Simulation summary

Within SevenNet-l3i5 (machine-learned potential), Ga2Zn2K in P4/nmm, No. 129 is found to have an energy of formation of -0.08 eV/atom.

Within DFT-LDA, NiCoWMn in Fmmm, No. 69 is found to have a volume of 11.3 Å³/atom.

Within vdW-DF-C09, the (010) TiWO4 surface in Cmmm, No. 65 (10.4 Å thick film) is found to have a surface energy of 1.29 J/m2.

Within PET-OMat-S+D3(BJ) (machine-learned potential), Sb4SeTe5 in C2/m, No. 12 (remark: without LO-TO splitting) is found to have a top optical phonon of 173 cm-1.

Within GGA-PBE, a neutral Si vacancy in GeSi2N4 in I-42d (28-atom cell) is found to have a mean outward shift of the defect site's first shell of neighbours of 0.110 Å and a largest shift of a host atom of 0.159 Å.

the (010) Ge2SeTe surface in Cm, No. 8 (12.1 Å thick film) was studied in WC, where its ionization energy equals 4.86 eV.

SnMgSe2 in P4/mmm, No. 123 was studied in GGA-PBE, where its volume equals 24.8 Å³/atom.

A sheet of Bi6Te6Se2S was studied in PET-MAD-S 1.6 (machine-learned potential), where its energy of formation equals -0.33 eV/atom.

Within optB88-vdW, the (110) surface of niobium arsenide (NbAs) in I41md, No. 109 (7.3 Å thick film) is found to have a work function of 4.09 eV.

the (11-20) Cd3MgSe2Te2 surface in P3m1, No. 156 (11.3 Å thick film) was studied in GGA-PBE, where its mean distance to the nearest neighbour equals 2.682 Å, its distance between the film's outermost nuclei equals 9.852 Å and its shortest distance between two atoms equals 2.508 Å.

Within GGA-PBE, the (10-10) VTa2C3 surface in P-3m1, No. 164 (10.8 Å thick film) is found to have a mean distance to the nearest neighbour of 2.071 Å, a distance between the film's outermost nuclei of 9.520 Å and a shortest distance between two atoms of 1.940 Å.

A (11-20) thin film of Al2Mg (roughly 7 Å in thickness, a {110} face of the cubic parent, outermost aluminum substituted with indium) was studied in DFT-LDA, where its mean distance to the nearest neighbour equals 2.878 Å, its height between the outermost atoms equals 6.212 Å and its distance from a replaced site to the nearest atom of the rest of the film equals 2.913 Å.

A N atom occupying an O lattice site (N_{O}) (next to 3 Cd and 1 Sn) in cadmium metastannate (CdSnO3) in C2/m, No. 12 (16.7% N doping) was studied in HSEsol, where its calculated widest gap near the Fermi level equals 0.381 eV, its calculated gap between filled and empty levels equals 0.381 eV, its net spin moment of the cell equals 1 μB and its largest spin moment on one atom equals 0.643 μB. In experiments on undoped CdSnO3 (Pnma), the band gap is 3.0 eV (powder).

A Cd atom occupying a Sc lattice site (Cd_{Sc}) (12-fold site) in ScBAs2 in Cm, No. 8 (1/9 substitution) was studied in DFT-LDA (remark: doubtful: it includes the strain energy of another functional's geometry), where its substitution energy equals 3.24 eV.

MgCdZn2Te4 in Cm was studied in GGA-PBE, where its mean electron mass equals 0.09 m_e.

Within GGA-PBEsol, the (010) surface of indium monoselenide (InSe) in Pnnm, No. 58 (11.1 Å thick film) is found to have a surface energy of 0.58 J/m2.

the (110) R-niobium pentoxide surface (7.3 Å thick film) was studied in GGA-PBEsol, where its surface energy equals 0.63 J/m2.

V substituting for Cr in Cr3Si in Pm-3n (1 in 24) was studied in GGA-PBEsol, where its density of states within about 0.4 eV of the Fermi level equals 0.666 states/eV per atom.

The (001) surface of Ni3Sn4 in C2/m (15.0 Å film) was studied in GGA-PBEsol, where its density of states within about 0.2 eV of the Fermi level equals 0.557 states/eV per atom.

Within r²SCAN, a neutral Si-on-Ge antisite in Pt2GeSi in Pmc21 (32-atom cell) is found to have a mean outward shift of the defect site's first shell of neighbours of -0.050 Å and a largest shift of a host atom of 0.096 Å.

Sn substituting for Al in FeAl in Pm-3m (1 in 16) was studied in GGA-PBE, where its lattice constant a equals 2.898 Å, its mean distance from the doped site to its 8 nearest neighbours equals 2.563 Å and its change in volume per atom equals 1.670 %.

Within r²SCAN, an As atom occupying a P lattice site (As_{P}) in InGaP2 in C2/m, No. 12 (1/18 substitution) (remark: doubtful: it includes the strain energy of another functional's geometry) is found to have a substitution energy of -0.05 eV.

An isolated sheet of AlTlBr4 in C2/m, No. 12 (2-layer) was studied in DFT-LDA, where its ionization energy equals 6.70 eV.

Within GGA-PBE, a Nb atom occupying a Mo lattice site (Nb_{Mo}) in MoSiC2 in P3m1, No. 156 (5.56% Nb doping) is found to have a density of states within about 0.4 eV of the Fermi level of 0.336 states/eV per atom.